First-principles data

rMS-RPBEl gives N substituting for O (site 3 of 4) in ZnO (space group R3m) (6.25% N) a calculated maximum gap around the Fermi energy of 0.673 eV and a calculated highest occupied to lowest unoccupied eigenvalue gap of 0.000 eV. Experimentally, undoped ZnO (wurtzite, P63mc) has a band gap of 3.37 eV.
hybrid DFT (HSE06) gives neutral Pb on the Ge site (site 2 of 3) in gamma-lead tetragermanate (28-atom cell) a calculated maximum gap around the Fermi energy of 4.165 eV and a calculated highest occupied to lowest unoccupied eigenvalue gap of 4.165 eV.
HSEsol gives NiAsO2 (space group P1) (remark: not the ground state) a calculated maximum gap around the Fermi energy of 1.737 eV, a calculated highest occupied to lowest unoccupied eigenvalue gap of 1.737 eV and a highest spin magnetic moment among all atomic sites of 1.702 Bohr magnetons.
DFT (r2SCAN) predicts that substitutional Pb on the Tl site in thallium chloride (space group Fm-3m) (1 in 16) has a calculated maximum gap around the Fermi energy of 2.527 eV and a calculated highest occupied to lowest unoccupied eigenvalue gap of 0.000 eV. Measurements on undoped TlCl (Pm-3m) find a band gap of 3.2 eV (single crystal, luminescence excitation spectra).
hybrid DFT (HSE06) predicts that orthorhombic calcium fluoride has a calculated maximum gap around the Fermi energy of 9.832 eV and a calculated highest occupied to lowest unoccupied eigenvalue gap of 9.832 eV. Measurements on CaF2 (fluorite, Fm-3m) find a band gap of 12.11 eV (298 K).
hybrid DFT (HSE06) predicts that substitutional Se on the P site (site 5 of 7) in gallium aluminum phosphide (Ga2Al5P7) (space group R3m) (1 in 21) has a calculated maximum gap around the Fermi energy of 1.853 eV and a calculated highest occupied to lowest unoccupied eigenvalue gap of 0.000 eV.
DFT (PBEsol) predicts that Bi substituting for Pb (site 1 of 3) in Pb5SnTe6 (space group P-3m1) (1 in 15) has a calculated maximum gap around the Fermi energy of 0.396 eV and a calculated highest occupied to lowest unoccupied eigenvalue gap of 0.000 eV.
hybrid DFT (HSE06) predicts that substitutional S on the O site (next to 2 Al, 1 Mg and 1 Zn) in ordered Mg0.5Zn0.5Al2O4 (space group R3m) (1 in 16) has a calculated maximum gap around the Fermi energy of 3.723 eV and a calculated highest occupied to lowest unoccupied eigenvalue gap of 3.723 eV.
PBE0 gives substitutional O on the S site (site 1 of 3) in wurtz-stannite Ag2CdSiS4 (1 in 16) a calculated maximum gap around the Fermi energy of 2.679 eV and a calculated highest occupied to lowest unoccupied eigenvalue gap of 2.679 eV. Experimentally, undoped Ag2CdSiS4 (Pmn21) has a band gap of 2.56 eV (powder, diffuse reflectance).
hybrid DFT (HSE06) predicts that lead zirconium titanium oxide (Pb3Zr2TiO9) (space group Amm2) has a calculated maximum gap around the Fermi energy of 3.788 eV and a calculated highest occupied to lowest unoccupied eigenvalue gap of 3.788 eV.
AM05 predicts that Rb6Zr3S2F16 (space group P1) (far pair) has a calculated maximum gap around the Fermi energy of 2.300 eV and a calculated highest occupied to lowest unoccupied eigenvalue gap of 2.300 eV.
AM05 gives substitutional Hf on the Y site in yttrium copper selenide (YCuSe2) (space group P21/c) (1 in 8) a calculated maximum gap around the Fermi energy of 0.703 eV and a calculated highest occupied to lowest unoccupied eigenvalue gap of 0.000 eV.
DFT (PBEsol) gives substitutional Sn on the Tl site in sodium molybdenum thallium fluoride (NaMoTl2F6) (space group Fm-3m) (1 in 8) (remark: doubtful: the moment doesn't fit the electron count, so bands are partly filled on this k-mesh) a calculated maximum gap around the Fermi energy of 0.659 eV and a calculated highest occupied to lowest unoccupied eigenvalue gap of 0.000 eV.
hybrid DFT (HSE06) predicts that Ta substituting for Ti (site 2 of 3) in Li2Ti6O13 (space group C2/m) (1 in 12) has a calculated maximum gap around the Fermi energy of 3.387 eV, a calculated highest occupied to lowest unoccupied eigenvalue gap of 1.341 eV, a net spin magnetization integrated over the cell of 1 Bohr magnetons and a highest spin magnetic moment among all atomic sites of 0.664 Bohr magnetons. As measured, undoped Li2Ti6O13 (C2/m) has a band gap of 3.52 eV (powder).
hybrid DFT (HSE06) predicts that substitutional Ag on the Sr site (8-fold site) in Sr2B2S5 (space group P1) (1 in 8) has a calculated maximum gap around the Fermi energy of 2.535 eV, a calculated highest occupied to lowest unoccupied eigenvalue gap of 0.830 eV, a net spin magnetization integrated over the cell of 1 Bohr magnetons and a highest spin magnetic moment among all atomic sites of 0.230 Bohr magnetons.
r²SCAN50 gives a neutral Mo interstitial in MoPO4 (space group Cmcm) (48-atom cell) (remark: not the ground state; doubtful) a calculated maximum gap around the Fermi energy of 2.670 eV, a calculated highest occupied to lowest unoccupied eigenvalue gap of 2.670 eV, a net spin magnetization integrated over the cell of 18 Bohr magnetons and a highest spin magnetic moment among all atomic sites of 2.946 Bohr magnetons.
PBEsol+D3 gives Bi2S3O12 (space group C2/c) a calculated maximum gap around the Fermi energy of 4.157 eV and a calculated highest occupied to lowest unoccupied eigenvalue gap of 4.157 eV.
hybrid DFT (HSE06) predicts that substitutional Bi on the Cu site in Sr2CuSi2O7 (space group P-421m) (1 in 4) (remark: doubtful) has a calculated maximum gap around the Fermi energy of 2.324 eV.
hybrid DFT (HSE06) predicts that K2SCl6 (space group C2/m) has a calculated maximum gap around the Fermi energy of 2.725 eV and a calculated highest occupied to lowest unoccupied eigenvalue gap of 2.725 eV.
hybrid DFT (HSE06) gives a neutral Ga monovacancy in gallium aluminum arsenide (GaAl2As3) (space group Cmc21) (72-atom cell) a calculated maximum gap around the Fermi energy of 1.216 eV, a net spin magnetization integrated over the cell of 3 Bohr magnetons and a highest spin magnetic moment among all atomic sites of 0.341 Bohr magnetons.
DD-PBE0 gives a neutral Li interstitial in rubidium chlorochromate (space group P21/c) (24-atom cell) (remark: doubtful) a calculated maximum gap around the Fermi energy of 2.588 eV.
B3LYP gives Ge substituting for P in ε-VPO5 (space group Cc) (1 in 4) a calculated maximum gap around the Fermi energy of 2.275 eV, a calculated highest occupied to lowest unoccupied eigenvalue gap of 1.263 eV, a net spin magnetization integrated over the cell of 1 Bohr magnetons and a highest spin magnetic moment among all atomic sites of 0.363 Bohr magnetons.
hybrid DFT (HSE06) predicts that substitutional Al on the Zn site (site 1 of 2) in magnesium zinc telluride (MgZn2Te3) (space group P21) (1 in 8) has a calculated maximum gap around the Fermi energy of 2.239 eV and a calculated highest occupied to lowest unoccupied eigenvalue gap of 0.000 eV.
HSEsol predicts that substitutional Si on the P site (site 2 of 2) in Cu3P2O8 (space group R3) (1 in 4) (remark: not the ground state; doubtful) has a calculated maximum gap around the Fermi energy of 2.397 eV.
WC predicts that a neutral K monovacancy in potassium beryllium arsenide (KBe4As3) (space group P4/mmm) (32-atom cell) has a calculated maximum gap around the Fermi energy of 0.588 eV and a calculated highest occupied to lowest unoccupied eigenvalue gap of 0.000 eV.
DD-r²SCANH predicts that neutral Au on the Br site in Ca2AuO2Br (space group R-3m) (24-atom cell) has a calculated maximum gap around the Fermi energy of 4.678 eV and a calculated highest occupied to lowest unoccupied eigenvalue gap of 4.678 eV.
hybrid DFT (HSE06) predicts that substitutional K on the Ca site (site 1 of 2) in calcium orthovanadate (space group C2/m) (8.33% K) has a calculated maximum gap around the Fermi energy of 4.409 eV, a calculated highest occupied to lowest unoccupied eigenvalue gap of 0.000 eV and a highest spin magnetic moment among all atomic sites of 0.099 Bohr magnetons. Experimentally, undoped Ca3V2O8 (R3c) has an optical gap of 3.5 eV (fundamental absorption boundary, optical absorption).
HSE12s+SOC predicts that a neutral O monovacancy (site 1 of 7) in cadmium pyrophosphate (space group P-1) (44-atom cell) has a calculated maximum gap around the Fermi energy of 4.121 eV and a calculated highest occupied to lowest unoccupied eigenvalue gap of 4.121 eV.
DD-RSH-CAM gives a neutral Zn monovacancy (site 2 of 2) in magnesium zinc oxide (Mg3Zn4O7) (space group C2/m) (28-atom cell) (remark: doubtful: the run may have ended in a false, metastable or unconverged electronic or spin state) a calculated maximum gap around the Fermi energy of 3.355 eV, a calculated highest occupied to lowest unoccupied eigenvalue gap of 0.000 eV and a highest spin magnetic moment among all atomic sites of 0.661 Bohr magnetons.
hybrid DFT (HSE06) predicts that substitutional Bi on the Se site (next to 1 Ca, 4 Mg and 1 Mn) in calcium magnesium manganese selenide (CaMg2MnSe4) (space group Fmmm) (1 in 16) has a calculated maximum gap around the Fermi energy of 0.580 eV, a calculated highest occupied to lowest unoccupied eigenvalue gap of 0.390 eV, a net spin magnetization integrated over the cell of 1 Bohr magnetons and a highest spin magnetic moment among all atomic sites of 4.582 Bohr magnetons.
HISS predicts that a neutral S monovacancy (3-fold site) in thallium copper zirconium sulfide (Tl2Cu2ZrS4) (space group C2/m) (27-atom cell) has a calculated maximum gap around the Fermi energy of 1.012 eV and a calculated highest occupied to lowest unoccupied eigenvalue gap of 1.012 eV.
r²SCAN+rVV10 gives substitutional Y on the Sr site (9-fold site) in strontium titanium oxide (Sr4Ti3O10) (space group I4/mmm) (25% Y) (remark: doubtful) a calculated maximum gap around the Fermi energy of 2.242 eV. Experimentally, Sr4Ti3O10 (I4/mmm) has a band gap of 3.39 eV (film, 49.3 nm, in the basal plane, ellipsometry and reflectivity).